Simulation summary

In experiments on BaSe (Fm-3m), the band gap is 3.6 eV. According to DFT (PBE), rock-salt BaSe (Fm-3m) has a calculated bandgap of 2.0 eV.
According to DFT (PBEsol), In2Ga3AlSb6 (P3m1) has an enthalpy of formation of -0.1 eV/atom.
At the r2SCAN+SOC level, AlInNSb (P3m1, no. 156) (uniaxial [0001] strain of +2%) shows a DOS near E_F (about ±0.2 eV) of 0.185 states/eV per atom and an applied uniaxial stress (σ > 0 for tension) of 2.559 GPa.
According to PBE0, PtSiTi (F-43m, no. 216) has a calculated bandgap of 2.4 eV.
According to rev-vdW-DF2, ordered GeS₀.₈Se₁.₂ (P-3m1, no. 164) (+3.6% (0001) biaxial strain) has a calculated bandgap of 0.0 eV.
At the MACE-MPA-0 (machine-learned potential) level, Mg₇Zr (Fm-3m, no. 225) shows an enthalpy of formation of 0.0 eV/atom.
According to DFT (PBE), Ta4WTiC6 (C2/m) has a DOS near E_F (about ±0.4 eV) of 0.335 states/eV per atom.
Experiment gives unstrained Fe (bcc, Im-3m) a saturation moment per atom of 2.2 μB (0 K). According to DFT (PBE), bcc Fe (Im-3m, no. 229) (-3% (001) biaxial strain) has a net magnetic moment μ of 2.1 μB/atom.
Experimentally, unstrained BiBrS (Pnma) has a volume of 26.00 Å³/atom (diffraction). According to PET-OMAD-S+D3(BJ) (machine-learned potential), demicheleite-(Br) (BiBrS) (Pnma, no. 62) (uniaxial [001] strain of -1.2%) has an atomic volume of 25 Å³/atom.
According to DFT (PBEsol), PdPtTe2 (P-3m1) (-1.2% uniaxial strain along [1-100]) has an atomic volume of 21 Å³/atom.
At the vdW-DF2 level, Cu₃LaPt₂ (P6/mmm, no. 191) (uniaxial [1-100] strain of -0.8%) shows a DOS near E_F (about ±0.2 eV) of 0.263 states/eV per atom.
According to PET-MAD-S 1.6 (machine-learned potential), Au4PbSnP4 (Amm2) (at 2 GPa) has an atomic volume of 20 Å³/atom.